compound & space group & case & theory & remark & result & measured \\
\hline
Zr3NbPd2 & No. 123 & - & DFT-PBEsol & - & bulk modulus B_0 143 GPa & - \\
BaLaAl2Ge2 & P-3m1 & - & PET-OMat-S (machine-learned potential) & - & wavenumber of the lowest-lying optical phonon at the Brillouin zone centre (negative if imaginary) 72.48 cm⁻¹ & - \\
CoPtAl5 & Cm & on the lattice of CoNiAl5 & DFT (r2SCAN) & - & density of states within about 0.2 eV of the Fermi energy 0.323 states/eV per atom & - \\
Cu3AsSe2S2 & Cmm2 & - & r2SCAN+D4 & - & density of states within about 0.4 eV of the Fermi energy 0.388 states/eV per atom; enthalpy of mixing ΔH_mix from the P-43m end members Cu3AsS4 and Cu3AsSe4 6.494 meV atom⁻¹ & - \\
Cs2NaLuI6 & No. 225 & - & PET-MAD-S 1.6+D3(BJ) (machine-learned potential) & - & heat of formation -1.90 eV atom⁻¹ & - \\
Ga3AlP2Sb2 & No. 160 & - & vdW-DF2 & - & computed E_gap 0.00 eV & - \\
ZrAgAl & No. 187 & -1.5% [0001] uniaxial strain & hybrid DFT (HSE06) & - & wavenumber of the lowest-lying optical phonon at the Brillouin zone centre (negative if imaginary) 111.2 cm⁻¹ & - \\
MgCd2ZnSO3 & No. 6 & +1.6% [010] uniaxial strain & DFT (r2SCAN) & - & computed E_gap 1.04 eV & - \\
CaWO4 & No. 13 & - & DSH & - & computed E_gap 6.38 eV & - \\
TiHfTaGe6 & P2 & at 4.5 GPa & DFT (r2SCAN) & without LO-TO splitting & ω_max(Γ) 292 cm⁻¹ & - \\
hcp Al & No. 194 & - & rSCAN & - & density of states within about 0.2 eV of the Fermi energy 0.386 states/eV per atom; average Fermi velocity 15.38 10⁵ m/s; Drude plasma energy ħω_p averaged over directions 12.78 eV; ħω_p,ab 12.52 eV; Drude ħω_p (c-axis component) 13.30 eV; ρ_0λ averaged over transport directions 4.902 10⁻¹⁶ Ω m² & Al (Fm-3m): plasma energy 15.1 eV (Drude plasma energy), plasma energy 14.76 eV (Drude fit to measurements, epsilon infinity taken as 1), plasma energy 15 eV, product of resistivity and mean free path 7.6 10⁻¹⁶ Ω m² (single crystal, by Fuchs' model, residual resistivity against thickness) \\
Mg4CdS5 & I-4m2 & - & DFT (LDA) & - & atomic volume 22.2 Å³ per atom & - \\